Compound & Symmetry & Theory & Calculated bandgap [eV] & experiment \\
\hline
NaBiP$_{2}$S$_{6}$ & R3 & HSE06 & 2.65 & - \\
KLa$_{2}$Zn$_{3}$Sn$_{3}$ & P$\bar{6}$m2 & r2SCAN & 0.00 & - \\
KLaTe$_{4}$ & P4/nbm & r2SCAN & 0.70 & - \\
ScOF & I4$_{1}$md & HSE06 & 6.46 & - \\
LiSr$_{2}$AuP$_{2}$ & P$\bar{6}$m2 & HSE06 & 0.00 & - \\
Li$_{2}$BeGe & P6$_{3}$/mmc & r2SCAN & 0.00 & - \\
MgCd$_{2}$S$_{3}$ & Immm & HSE06 with spin-orbit coupling & 1.66 & - \\
CaTiN$_{2}$ & Pmmn & HSE06 & 1.80 & - \\
AgScSe$_{2}$ & R3m & HSE06 & 1.67 & - \\
Be$_{3}$Ga$_{2}$B$_{2}$S$_{9}$ & P1 & HSE06 & 3.69 & - \\
Sr2YNbO6 & P21/c & an optimally tuned hybrid with spin-orbit coupling & 5.56 & band gap = 3.9 eV (powder, diffuse reflectance) \\
TiSi$_{5}$O$_{12}$ & I222 & HSE06 & 6.42 & - \\
MnFeO3 & Cc & r2SCAN+U & 1.25 & - \\
MgZnSe$_{2}$ & I$\bar{4}$2d & DD-RSH-CAM with spin-orbit coupling & 3.65 & - \\
pyrochroite (Mn(OH)$_{2}$) & - & PBE & 1.00 & - \\
LiCuO & P4/mmm & HSE06 & 0.36 & - \\
BHF$_{2}$ & P4$_{1}$2$_{1}$2 & HSE06 & 9.29 & - \\
K$_{2}$S$_{2}$O$_{7}$ & Imm2 & HSE06 & 6.74 & - \\
Cu$_{2}$WO$_{4}$ & I4$_{1}$/amd & PBE & 2.03 & Cu2WO4 (P1): band gap = 1.97 eV (powder, diffuse reflectance) \\
YPt$_{5}$Bi & R$\bar{3}$m & r2SCAN & 0.00 & - \\
LuHfTaO$_{6}$ & Cc & GW (G0W0@r2SCAN) & 5.79 & - \\
ZnGa2SnAs4 & I-42m & HSE06 & 0.96 & - \\
Rb2HfO3 & Cmcm & G0W0 with spin-orbit coupling & 5.96 & - \\
MgAs$_{2}$ & I4$_{1}$22 & r2SCAN+rVV10 & 1.14 & - \\